Simulation summary

* C₁₄H₄Te₁₂ (P-1, no. 2): HSE06+D3 computed energy gap 1.06 eV
* VF₃ (C2/m, no. 12): HSE06+D3(BJ) computed energy gap 3.40 eV
* Sr2AlNbO6 (P4/mmm), -2% uniaxial strain along [001]: r²SCAN computed energy gap 0.78 eV
* LiMgFeO₃ (Imm2, no. 44): HSE06 computed energy gap 3.42 eV
* Nb₃Ni₂ (P6₃/mmc, no. 194), shear strain of +3.38% between the [11-20] and [0001] directions: HSEsol computed energy gap 0.00 eV
* Ni₂Pd₂Cu (Cmcm, no. 63): HSEsol computed energy gap 0.00 eV
* FeNi₃B₄ (Pmm2, no. 25): TM computed energy gap 0.00 eV
* Fe₂WMoS₈ (Imm2, no. 44): HSE06+D3(BJ) computed energy gap 0.00 eV
* BeAg₂F₄ (I-42m, no. 121): PBEsol computed energy gap 1.32 eV
* VCu₂ (Cmcm, no. 63): r²SCAN computed energy gap 0.00 eV
* A-type Y₂O₃ (P-3m1, no. 164), -3.6% strain along the [1-100] axis, no transverse cell relaxation: mBJ computed energy gap 5.67 eV [observed: unstrained Y2O3 (Ia-3): band gap = 5.6 eV (approximate)]
* C₆H₄Br₂O₂Se (Pc, no. 7), pressure: 1.5 GPa: HSE06+D3(BJ) computed energy gap 3.94 eV
* MgCd2Hg2Se5 (C2): B3PW91 computed energy gap 1.31 eV
* CdBe₂HgS₄ (I-42m, no. 121): DD-RSH-CAM computed energy gap 2.96 eV
* CsAuMnTe2 (Cmme), spins 120° spiral: LDA+U computed energy gap 1.32 eV
* MnBBiO (Pmc2₁, no. 26): PBEsol computed energy gap 0.00 eV
* Sc₃Sb₂Te (P-3m1, no. 164): TPSS computed energy gap 0.00 eV
* Sr3SnH2 (Cmcm): r²SCAN computed energy gap 0.44 eV
* AuVF₆ (R-3, no. 148), at the lattice parameters of AgVF₆: HSE12 (remark: doubtful: it relaxed to a cell whose proportions differ from the given one's by over 8%) computed energy gap 2.46 eV
* MgCd₅S₄Te₂ (P3m1, no. 156): r²SCAN computed energy gap 0.36 eV
* Ga₂SeTe₂ (Imm2, no. 44), +2.25% strain along the [100] axis, no transverse cell relaxation: M06 computed energy gap 2.43 eV [observed: unstrained Ga2SeTe2 (defect zincblende, vacancies without long-range order, F-43m): band gap = 1.27 eV (optical transmission and reflectance)]
* PbMgSe₂ (Pmc2₁, no. 26): HSE06 computed energy gap 2.40 eV
* Pb₃As₂O₈ (C2/m, no. 12), at the lattice parameters of Pb₃P₂O₈: LAK computed energy gap 4.01 eV
* MgNiGa (I4mm, no. 107): PBEsol computed energy gap 0.00 eV
* SiO₂ (P6₂22, no. 180), -0.8% [0001] uniaxial strain: GLLB-SC computed energy gap 9.84 eV [observed: unstrained SiO2 (phase not stated): band gap = 9.0 eV (indirect)]
* C₈H₉NSe (P-1, no. 2), -0.75% (001) biaxial strain: HSE06+D3(BJ) computed energy gap 2.91 eV
* Re3S3Se2Te (Cm): r²SCAN+D3(BJ) computed energy gap 0.00 eV
* Hg₄STe₃ (P-43m, no. 215), -1.5% (001) biaxial strain: GAM computed energy gap 0.00 eV
* MgRh₂S₄ (Fd-3m, no. 227): PBEsol+DMFT computed energy gap 1.28 eV
* SnW₂S₈ (P-3m1, no. 164): HSE06+D3(BJ) computed energy gap 0.00 eV
* Cd₄HgS₄Te (Imm2, no. 44): HSE06 computed energy gap 1.20 eV
* TiSiO₄ (I4₁/a, no. 88), +1.5% [110] uniaxial strain: PBEsol computed energy gap 2.46 eV